- Zn₂TiO₄ in P3̄m1: CAM-B3LYP calculated VBM–CBM gap 7.92 eV [expt.: Zn2TiO4 (cubic inverse spinel, Fd-3m): optical gap = 3.44 eV (direct Tauc plot, phase assigned within multiphase powder, diffuse reflectance Tauc plot)]
- Ga3BP4 in P-4m2: vdW-DF calculated VBM–CBM gap 0.84 eV
- Pb₄SSe₂Te in R3m, at 4 GPa: HSE06 calculated VBM–CBM gap 0.62 eV
- Y₂PS in C2/m: LDA calculated VBM–CBM gap 0.00 eV
- BaMg₂O₃ in Immm, at 8 GPa: PBEsol calculated VBM–CBM gap 3.03 eV
- Y₂AlN₃ in Immm, +1.6% isotropic strain within the (010) plane: r²SCAN calculated VBM–CBM gap 1.00 eV
- Ga₅PAs₃Sb in R3m: HSE06 calculated VBM–CBM gap 0.51 eV
- Ga₂AlPAs₂ in Imm2: PBEsol calculated VBM–CBM gap 1.11 eV
- Zr₂Nb in I4/mmm: vdW-DF-cx calculated VBM–CBM gap 0.00 eV
- Ba₄MgTe₅ in R3̄m: HSE06 calculated VBM–CBM gap 2.12 eV
- zinc-blende BeS in F-43m, -2% uniaxial strain along [110]: PBEsol calculated VBM–CBM gap 2.72 eV [expt.: unstrained BeS (F-43m): band gap = 5.5 eV]
- InY₂AlN₄ in I4̄: HSE06 calculated VBM–CBM gap 3.01 eV
- tetragonal PbTiO3 in P4mm, +3% biaxial strain in the (100) plane: HISS calculated VBM–CBM gap 3.76 eV
- WSi in P4/nmm: LAK calculated VBM–CBM gap 0.00 eV
- kagome FeGe: AM05+SOC calculated VBM–CBM gap 0.00 eV [expt.: band gap = 0 eV (hexagonal kagome (CoSn type), metallic, no gap)]
- BaMgSe₂ in Cm: HSE06 calculated VBM–CBM gap 2.73 eV
- Sr₂Ca₂Cd₂P₂BiSb in Cm: r²SCAN calculated VBM–CBM gap 0.76 eV
- MgCdZn2O4 in Pmm2: r²SCAN-L calculated VBM–CBM gap 0.90 eV
- In3GaP3As in Pm, -1.5% biaxial strain in the (001) plane: HSE06 calculated VBM–CBM gap 1.23 eV
- 2H-CuAlO₂ in P6₃/mmc, under uniaxial strain of -3% in the [11̄00] direction: PBEsol calculated VBM–CBM gap 1.91 eV
- BeCdZn₂S₄ in I4̄2m: HSE06 calculated VBM–CBM gap 3.45 eV
- YNiSiN in P4/nmm, keeping the LaNiSiN lattice: r²SCAN calculated VBM–CBM gap 0.00 eV
- Sc₄HfZrN₄ in C2/m: HSE06 calculated VBM–CBM gap 0.00 eV
- ScCd₂BiO₆ in R3: DD-RSH-CAM calculated VBM–CBM gap 3.61 eV
- Fr₆Se₂IBr in P6̄m2: AM05 calculated VBM–CBM gap 1.49 eV
- Hf₂Mn in I4/mmm, keeping the Ta₂Mn lattice: r²SCAN calculated VBM–CBM gap 0.00 eV
- Au₂CdI₄ in I4̄2m: B3LYP+SOC calculated VBM–CBM gap 1.87 eV
- zircon-type ZrSiO₄, +2% isotropic strain within the (110) plane: HSE06 calculated VBM–CBM gap 6.34 eV [expt.: unstrained ZrSiO4 (I41/amd): band gap = 7.1 eV (estimate from synchrotron-excited luminescence spectra)]
- Sc2H2IBr3 in P3m1: HSE06+D3(BJ) calculated VBM–CBM gap 3.06 eV
- CuAu-ordered CuGaS₂: WC calculated VBM–CBM gap 0.43 eV [expt.: CuGaS2 (chalcopyrite, I-42d): band gap = 2.43 eV (300 K)]
- Sc4Se3O4 in Amm2: HSE06 (remark: doubtful: the k-mesh, or the interpolation on it, may be too coarse) calculated VBM–CBM gap 0.71 eV
- SrBi₂HfO₆ in R3, at 4 GPa: HSE06 calculated VBM–CBM gap 4.13 eV